PBEsol gives TiNb3O8 (space group P2/m) (cell parameters taken from TiV3O8) a density of states within about 0.4 eV of the Fermi energy of 0.417 states/eV per atom. r2SCAN predicts that PdCd2Zn (space group Pmm2) has a theoretical Eg of 0.00 eV. LDA predicts that CuNi7C2 (space group P4/mmm) has a total magnetic moment per atom of 0.15 Bohr magnetons per atom. PBE predicts that Mo6AgS8 (space group R-3) has an E_f of -0.65 eV atom⁻¹. PBEsol gives SrMgVO4 (space group I4mm) (15 GPa) a total magnetic moment per atom of 0.11 Bohr magnetons per atom. PBEsol gives ordered AlAs0.5P0.5 (space group R3m) ((11-20) biaxial strain, ε = +1%) a c lattice constant of 39.01 angstrom, a crystallographic density Dx of 3.022 g/cc, a mean nearest-neighbour distance of 2.408 angstrom, a shortest center-to-vertex distance in the P coordination polyhedron of 2.386 angstrom, a maximum first-shell bond length around phosphorus of 2.415 angstrom and a strain component in the direction normal to (11-20) of -0.618 %. PBEsol gives PtCuAsS2 (space group Cmc21) (+1.2% uniaxial strain along [010]) a mean atomic volume of 17.2 Å³/atom. In the lab, unstrained PtCuAsS2 (Cmc21) shows a volume of 17.45 Å³/atom (diffraction). PET-OMat-S (machine-learned potential) gives Fe2CoPtNi8 (space group Amm2) (-2.4% [001] uniaxial strain) a mean atomic volume of 11.3 Å³/atom.